Within optB88-vdW, L12 YAl3 is found to have a volume per atom of 19.4 A^3/atom.
Within PBEsol, Cs6CoZnCl10 in I-42m (-2.4% uniaxial strain parallel to [110]) is found to have a volume per atom of 32.7 A^3/atom.
AlAs (+3% uniaxial strain parallel to [001]) was studied in PET-MAD-S 1.6 (machine-learned potential), where its volume per atom equals 23.2 A^3/atom. In experiments on unstrained AlAs (F-43m), the volume is 22.67 Å³/atom (diffraction).
Within PBE+U, Ca2FeIn2O6 in C2/m is found to have an E_form of -2.19 eV per atom.
ordered AlP0.5As0.25Sb0.25 in R3m was studied in GFN1-xTB (tight binding), where its polycrystalline shear modulus in the Voigt-Reuss-Hill approximation equals 16.46 GPa, its aggregate Young's modulus Y (VRH) equals 45.76 GPa, its elastic tensor component C11 equals 108.4 GPa, its elastic tensor component C12 equals 60.28 GPa, its elastic tensor component C13 equals 40.02 GPa and its elastic tensor component C33 equals 127.9 GPa.
Within PBEsol, a freestanding sheet of HfSSe is found to have a valence band maximum below the vacuum level of 5.73 eV.
Within CHGNet 0.3.0 (machine-learned potential), LaNi4Cu in P-6m2 (+1.5% strain along the [0001] axis, no transverse cell relaxation) is found to have an E(ε) − E(0) of 1.753 meV atom⁻¹ and a longitudinal stress in uniaxial tension (+) or compression (−) of 2.507 GPa.
Ni2NCl in P-4m2 was studied in PBEsol, where its density of states N(E) averaged over approximately EF ± 0.2 eV equals 0.548 states/eV per atom and its average Fermi velocity equals 1.452 10⁵ m/s.
GeZrO4 in Cmmm (+2% uniaxial strain along [010], other dimensions held) was studied in GW (G0W0@LDA), where its calculated minimum direct band gap equals 3.088 eV.
Ag8S in F-43m was studied in r2SCAN, where its mass density equals 8.133 g/cm3, its avg. NN distance rNN equals 2.655 Å, its lattice parameter along the a axis equals 9.008 Å and its minimum Ag–neighbor distance d_min equals 2.279 Å.
4H-ZnS (relaxed from P63mc polymorph 2) was studied in Stillinger-Weber (force field), where its ΔE relative to the WZ phase equals 0.00 meV atom⁻¹.
Within PBEsol, VBGe2 in P3m1 is found to have a lowest zone-center optical phonon frequency (negative if imaginary) of 145.8 cm-1.
cubic perovskite PbZrO3 was studied in PBE, where its νH equals 0.282, its longitudinal sound velocity vl (polycrystalline) equals 5.813 km s⁻¹, its vt (polycrystal) equals 3.200 km s⁻¹ and its θD from the mean sound velocity equals 432.2 K.
Ti3Pb in P63/mmc (cell parameters taken from Ti3Sn) was studied in LAK, where its density of states N(E) averaged over approximately EF ± 0.2 eV equals 0.937 states/eV per atom.
Within MACE-MPA-0 (machine-learned potential), ordered InTe0.5S0.5 in Fmmm (strained +1.2% in shear between [100] and [010]) is found to have an E(ε) − E(0) of 0.011 meV atom⁻¹ and a shear component of the stress tensor of 0.016 GPa.
Within r2SCAN, ordered Ga0.4Al0.6P0.2Sb0.8 in R3m (+1% (0001) biaxial strain) is found to have a lattice parameter along the a axis of 4.301 Å, a unit-cell edge length c of 51.96 Å, a mass density of 4.419 g/cm3, an avg. NN distance rNN of 2.584 Å, a min. Ga–1NN distance of 2.641 Å and a longest Ga–neighbour distance in the first coordination sphere of 2.653 Å.